[r2SCAN+rVV10] CsAcTe2 (P63/mmc): volume = 45.6 Å3/atom
[DFT-r2SCAN] (02-21)-oriented Al2SiSe surface (R32, No. 155): surface formation energy = 0.43 J/m2
[DFT-r2SCAN] NiLa3 (Pnma, No. 62): theoretical band gap = 0.00 eV
[r2SCAN+U+rVV10] Cs2W2O7 (P-1): magnetic moment per atom = 0.00 μB/atom
[r2SCAN+rVV10] UO2(SO4) (P-1), (100) surface: VBM depth below vacuum = 8.65 eV
[DFT-HSE06] ReScMgN4 (Pnma, No. 62): theoretical direct band gap = 3.37 eV, theoretical E_g (with SOC) = 3.09 eV
[DD-r2SCANH with spin-orbit coupling] CaLu2ZrSeS5 (P1): theoretical band gap = 3.07 eV
[r2SCAN+rVV10] Ge3Te4 (R-3m, No. 166): formation energy = -0.03 eV/atom
[DFT-r2SCAN] Mn5Ge4O18 (C2/m, No. 12) (remark: the magnetic order is undecided): maximum atomic magnetic moment μ_max = 2.57 μB, magnetization = 0.11 T, min(E_non-FM) − E_FM = -18 meV per magnetic atom
[r2SCAN+U] CuV2O6 (P-1): volume = 12.3 Å3/atom
[DFT-r2SCAN] Re3RuNi2O11F (Amm2, No. 38): maximum atomic magnetic moment μ_max = 1.56 μB, magnetization = 0.12 T, absolute DOS spin polarization at E_F = 100 %
[DFT-r2SCAN] V3Re4N6 (P-6m2): magnetic moment per atom = 0.00 μB/atom
[an estimate of Ce³⁺'s light (PBEsol ΔSCF and a learned potential's force constants, scaled to measurement)] Al4La4BaLi10SiO20 (Cm, No. 8): estimated Ce³⁺ 5d–4f photoluminescence (PL) energy = 3.04 eV
[PBEsol against the same mixture relaxed again] ScTlO3 (Ibca, No. 73), compare: mixture: energy above the competing phase assemblage at the GGA-PBEsol level = 66 meV per atom
[r2SCAN+U] Mn3HgO7 (P-1, No. 2): modulus of rigidity (G) = 36 GPa, Young's modulus = 97 GPa
[DFT-r2SCAN] SnInNi3S2 (R-3m, No. 166): magnetic moment per atom = 0.00 μB/atom
[DFT-r2SCAN] Zr5CsO2N4 (P-3m1, No. 164): bulk modulus B = 173 GPa
[DFT-r2SCAN] SnLa2O (Pnma, No. 62): modulus of rigidity (G) = 22 GPa, Young's modulus = 57 GPa
[DFT-r2SCAN] Ti4Th3La5N14 (P4mm, No. 99): modulus of rigidity (G) = 85 GPa, Young's modulus = 218 GPa
[r2SCAN+U] (001)-oriented Mn7Mg8CuO24 surface (P-1, No. 2), on: anion: adsorption energy of atomic hydrogen on a surface anion = -2.26 eV
[r2SCAN+rVV10] Bi2Be2SiO7 (P-421m): ρ_calc = 7.01 g/cm3, energy relative to the most stable decomposition products = 22 meV per atom, atomization energy per atom = 5.49 eV/atom
[DFT-r2SCAN] Ca3CsO (P4/nmm, No. 129): formation energy = -1.00 eV/atom
[r2SCAN+rVV10] PaHgF7 (P21/m, No. 11): ρ_calc = 7.73 g/cm3, energy relative to the most stable decomposition products = -19 meV per atom, atomization energy per atom = 4.77 eV/atom
[DFT-r2SCAN] HfTaO3N (P21), (100) surface: adsorption energy of intact H2 (r²SCAN) = -0.27 eV
[r2SCAN+rVV10] BiRhSb (P21/c, No. 14): bulk modulus B = 107 GPa
[DFT-r2SCAN] Ir3Si (P4/mbm), no spin: ρ_calc = 18.35 g/cm3, atomization energy per atom = 6.87 eV/atom, density of states at the Fermi energy = 0.312 per eV per atom; vs expt.: Ir3Si (I4/mcm): density = 18.511 g/cm³ (X-ray)
[r2SCAN+rVV10] IrSbS (Pca21, No. 29): ρ_calc = 10.34 g/cm3, energy relative to the most stable decomposition products = -115 meV per atom, atomization energy per atom = 5.05 eV/atom; vs expt.: IrSbS (tolovkite, P213): density = 10.5 g/cm³ (calculated from X-ray cell)
[DFT-r2SCAN] CuRh3 (P4/nmm, No. 129): modulus of rigidity (G) = 125 GPa, Young's modulus = 320 GPa
[DFT-r2SCAN] Ru14B9 (P-6, No. 174): bulk modulus B = 318 GPa
[DFT-r2SCAN] Sn2Na4Si3O12 (R-3c, No. 167): bulk modulus B = 120 GPa
[r2SCAN+rVV10] BSI (Pca21, No. 29): formation energy = -0.27 eV/atom
[DFT-r2SCAN] sodium lutetium tungstate (I-4, No. 82): modulus of rigidity (G) = 37 GPa, Young's modulus = 97 GPa